{"compound": "rhombohedral PtRh", "space_group": "R-3m", "method": "DFT-PBEsol", "mass per unit volume [g cm⁻³]": 17.35, "mean distance to the closest neighbouring atom [angstrom]": 2.716, "lattice parameter along the a axis [angstrom]": 2.728, "cell parameter along the c axis [angstrom]": 13.28, "average of the 12 shortest interatomic distances from the Rh site [angstrom]": 2.722}
{"compound": "ZrGeO4", "space_group": "C2/m", "method": "SevenNet-0 (machine-learned potential)", "Voigt–Reuss–Hill shear modulus [GPa]": 38.25, "Hill-averaged Young's modulus [GPa]": 104.3, "isotropic Poisson ratio (VRH)": 0.364, "longitudinal sound speed in the polycrystalline material [km/s]": 6.188, "S-wave velocity of the polycrystalline material [km/s]": 2.865, "Debye temperature from elastic constants [K]": 403.2}
{"compound": "rhombohedral CaGa₄P₄S", "space_group": "R3m", "method": "DFT-PBEsol", "formation enthalpy [eV per atom]": -0.61}
{"compound": "orthorhombic SrCaHf₂O₆", "space_group": "Imm2", "method": "DD-PBE0", "calculated band gap [eV]": 6.41}
{"compound": "rhombohedral ordered Sr₀.₅Ca₀.₅Cl", "space_group": "R-3m", "method": "DFT-PBEsol", "Debye temperature from elastic constants [K]": 181.2}
{"compound": "orthorhombic ZrV₂C₂", "space_group": "Immm", "method": "PET-MAD-S 1.6 (machine-learned potential)", "minimum optical phonon frequency ω_min at the Γ point (imaginary modes negative) [1/cm]": 155.7}
{"compound": "rhombohedral LaCo₂Si", "space_group": "R-3m", "method": "rSCAN", "remark": "doubtful: it includes the strain energy of another functional's geometry", "formation enthalpy [eV per atom]": -0.35}
{"compound": "tetragonal LuSc₃S₄F₄", "space_group": "I4mm", "system": "+2.25% biaxial strain in the (110) plane", "method": "DFT (r2SCAN)", "calculated band gap [eV]": 1.05}
{"compound": "trigonal Co₂AlSi₂", "space_group": "P-3m1", "system": "-0.75% biaxial strain in the (10-10) plane", "method": "DFT (r2SCAN)", "remark": "without LO-TO splitting", "maximum zone-center phonon frequency (no LO-TO splitting) [1/cm]": 456}
{"compound": "cubic perovskite CsCdCl₃", "method": "DFT-PBEsol", "minimum optical phonon frequency ω_min at the Γ point (imaginary modes negative) [1/cm]": 47.84}
{"compound": "rhombohedral BaBiO₃", "space_group": "R-3", "system": "+2.25% biaxial strain in the (11-20) plane", "method": "DFT-PBEsol", "average in-plane stress (tensile positive) [GPa]": 3.018}
{"compound": "orthorhombic NaAgS", "space_group": "Cmme", "method": "PBEsol+D3(BJ)", "remark": "doubtful: it relaxed to a cell whose proportions differ from the given one's by over 8%", "electron effective mass m* [m_e]": 0.35}
{"compound": "ε-TaN", "space_group": "P-62m", "system": "-0.8% biaxial strain in the (0001) plane", "method": "r2SCAN+D3(BJ)+SOC", "V/N [Å^3/atom]": 11.1, "experiment": "unstrained TaN (P-62m): volume = 11.34 Å³/atom (diffraction)"}
{"compound": "monoclinic SnPtS₄", "space_group": "P2/m", "method": "DFT-PBEsol", "Debye temperature from elastic constants [K]": 249.3}
{"compound": "tetragonal Ca₂CdSnN", "space_group": "P4/mmm", "method": "DFT-PBEsol", "basal-plane ρλ [10⁻¹⁶ Ω m²]": 13.85, "bulk resistivity × MFP, c direction [10⁻¹⁶ Ω m²]": 12.83, "isotropic Poisson ratio (VRH)": 0.263, "longitudinal sound speed in the polycrystalline material [km/s]": 4.649, "S-wave velocity of the polycrystalline material [km/s]": 2.637, "Debye temperature from elastic constants [K]": 316.4}
{"compound": "orthorhombic CdZnSSe", "space_group": "Pmm2", "system": "+1.2% biaxial strain in the (001) plane", "method": "MACE-MPA-0 (machine-learned potential)", "V/N [Å^3/atom]": 25.1}